{"compound": "Pt2SnSeS2", "space_group": "C2/m, No. 12", "method": "DFT (PBEsol)", "volume [A^3/atom]": 20.0}
{"compound": "CaPAsO6", "space_group": "P312, No. 149", "system": "lattice fixed to that of CaSbAsO6", "method": "r2SCAN meta-GGA", "remark": "doubtful", "harmonic average of the effective mass of holes over crystal directions [m₀]": 4.189}
{"compound": "InTe2", "space_group": "Pa-3", "method": "MS-B86bl", "remark": "doubtful: it includes the strain energy of another functional's geometry", "E_f [eV/atom]": -0.10}
{"compound": "LaSiO", "space_group": "R-3m", "method": "TM", "volume [A^3/atom]": 19.9}
{"compound": "VNi2Te6", "space_group": "C2/m", "system": "at 1.5 GPa", "method": "HSE06+D3(BJ)", "calculated E_gap [eV]": 0.00}
{"compound": "HgLi2SiSSe3", "space_group": "Cm, No. 8", "system": "Cm atomic arrangement with 67% mixed pairs", "method": "r2SCAN meta-GGA", "volume [A^3/atom]": 23.1}
{"compound": "Zn4Ag4ScYSr2", "space_group": "C2/m, No. 12", "method": "r2SCAN+SOC", "electronic DOS in a window of about ±0.4 eV centered on the Fermi energy [states/eV per atom]": 0.711}
{"compound": "La-Ru-Co-In compound La2Ru3CoIn4", "space_group": "P-4m2, No. 115", "method": "r2SCAN meta-GGA", "E_f [eV/atom]": -0.05}
{"compound": "Cs2Rb2HgSb2", "space_group": "R-3m", "method": "HLE16", "orientationally averaged electronic relative permittivity εr,∞": 4.101, "directionally averaged long-wavelength refractive index": 2.025}
{"compound": "Ag4B4TeSSe6", "space_group": "P1", "method": "r2SCAN meta-GGA", "volume [A^3/atom]": 19.2}
{"compound": "Hf-Rh-Cu compound HfRh2Cu", "space_group": "P4/mmm, No. 123", "method": "PET-MAD-S 1.6 (machine-learned potential)", "lowest zone-centre optic mode frequency (negative when imaginary) [1/cm]": 119.0}
{"compound": "Nb3TiSi2Sn2", "space_group": "P-6m2, No. 187", "method": "r2SCAN meta-GGA", "electronic DOS in a window of about ±0.4 eV centered on the Fermi energy [states/eV per atom]": 0.504}
{"compound": "Au-Pt compound Au6Pt5", "space_group": "Immm, No. 71", "method": "r2SCAN meta-GGA", "remark": "doubtful", "unit-cell parameter c [angstrom]": 11.85}
{"compound": "HgZn5Se2Te4", "space_group": "P3m1", "method": "HSE06 hybrid DFT", "calculated direct band gap [eV]": 0.762}
{"compound": "rock-salt LiCl", "space_group": "Fm-3m", "method": "DFT-LDA", "orientationally averaged electronic relative permittivity εr,∞": 3.188, "directionally averaged long-wavelength refractive index": 1.785, "double refraction (ne − no)": 0.000, "measured": "electronic permittivity 2.78, refractive index 1.662 (at 589 nm, 298 K)"}
{"compound": "Rh3Co5", "space_group": "I-4m2", "method": "PET-OMat-S (machine-learned potential)", "C44 [GPa]": 133.0, "isotropic Poisson ratio (VRH)": 0.112, "longitudinal sound velocity vl (polycrystalline) [km/s]": 4.510, "speed of sound (shear waves, polycrystal) [km/s]": 2.982, "Debye characteristic temperature from elastic data [K]": 421.9}
{"compound": "FeCo4In5", "space_group": "P4/mmm", "method": "DFT (PBEsol)", "a-axis length [angstrom]": 3.056, "unit-cell parameter c [angstrom]": 15.79, "crystal density [g/cm³]": 9.745, "mean NN distance [angstrom]": 2.668, "distance from iron to the closest atom in its first coordination shell [angstrom]": 2.738, "distance from Fe to its farthest first-shell neighbor [angstrom]": 3.243}
{"compound": "Cu2AgSbSe4", "space_group": "I-42m, No. 121", "method": "r2SCAN meta-GGA", "a-axis length [angstrom]": 5.849, "unit-cell parameter c [angstrom]": 11.30, "crystal density [g/cm³]": 5.780, "mean NN distance [angstrom]": 2.459}
{"compound": "SrGa2PtO6 (strontium gallium platinum oxide)", "space_group": "R-3, No. 148", "method": "DFT (PBEsol)", "lowest zone-centre optic mode frequency (negative when imaginary) [1/cm]": 96.15, "onset of the high-absorption region (α ≥ 10/μm) [eV]": 4.180, "reflectance at 589 nm [%]": 14.96, "index of refraction at 589 nm": 2.261, "imaginary part of the refractive index at 589 nm": 0.000, "index of refraction at 193 nm": 1.169}
{"compound": "Ba2MgSeO6", "space_group": "Fm-3m", "system": "+2.4% biaxial strain in the (001) plane", "method": "MACE-MPA-0 (machine-learned potential)", "volume [A^3/atom]": 13.5}
{"compound": "TiWS2Se2", "space_group": "P-6m2, No. 187", "method": "rev-vdW-DF2", "electronic DOS in a window of about ±0.2 eV centered on the Fermi energy [states/eV per atom]": 0.447}
{"compound": "CdZn2S3 (cadmium zinc sulfide)", "space_group": "P3m1, No. 156", "method": "Stillinger-Weber (force field)", "volume [A^3/atom]": 21.4}
{"compound": "In2GaAl2P5", "space_group": "I-4m2", "method": "DFT (PBEsol)", "C13 [GPa]": 59.87, "C33 [GPa]": 113.1, "C44 [GPa]": 52.29, "isotropic Poisson ratio (VRH)": 0.279, "estimated Vickers hardness (empirical correlation) [GPa]": 6.087, "longitudinal sound velocity vl (polycrystalline) [km/s]": 5.889}
{"compound": "AgBGeS4", "space_group": "I-4", "method": "HSE06+BSE", "median energy of optical transitions [eV]": 5.816}
{"compound": "MoTaAsP", "space_group": "Imm2, No. 44", "system": "-0.75% strain applied along the [100] axis", "method": "DFT (PBEsol)", "electronic DOS in a window of about ±0.2 eV centered on the Fermi energy [states/eV per atom]": 0.384, "average vF [10⁵ m/s]": 4.811, "strain energy [meV atom⁻¹]": 0.802, "uniaxial stress (tension positive) [GPa]": -2.140}
{"compound": "Mg2ScWO6 (magnesium scandium tungsten oxide)", "space_group": "R3, No. 146", "system": "R3 atomic arrangement with 12% mixed pairs", "method": "DFT (PBEsol)", "total energy with respect to the R3 configuration with 100% unlike-atom pairs [meV atom⁻¹]": 156.9}
{"compound": "MgZn3Se4 (magnesium zinc selenide)", "space_group": "Cc, No. 9", "method": "r2SCAN meta-GGA", "volume [A^3/atom]": 23.6}
{"compound": "Ba2PbZr3O9 (barium lead zirconium oxide)", "space_group": "C2, No. 5", "system": "(100) biaxial strain, ε = +2.4%", "method": "r2SCAN meta-GGA", "strain energy [meV atom⁻¹]": 13.57, "⟨σ∥⟩ (tension positive) [GPa]": 6.079}
{"compound": "Sn6SSeTe4", "space_group": "Cm, No. 8", "method": "r2SCAN meta-GGA", "volume [A^3/atom]": 31.1}
{"compound": "Sc4CGa2", "space_group": "I4/mmm, No. 139", "system": "lattice fixed to that of Y4CGa2", "method": "HSE06 hybrid DFT", "Voigt–Reuss–Hill shear modulus [GPa]": 16.67, "VRH-averaged elastic modulus E [GPa]": 34.77, "C11 [GPa]": 78.22, "C12 [GPa]": -17.28, "C13 [GPa]": 2.34, "C33 [GPa]": 11.86}
{"compound": "ScBiTe (scandium bismuth telluride)", "space_group": "P4/nmm, No. 129", "method": "DFT (PBEsol)", "calculated E_gap [eV]": 0.00}
{"compound": "L21 GaNi2Fe", "system": "parallel magnetic moments", "method": "LDA (VWN)", "net spin moment [Bohr magnetons per atom]": 0.78, "measured": "GaNi2Fe (orthorhombic martensite): saturation moment per atom 0.792 μB (5 K)"}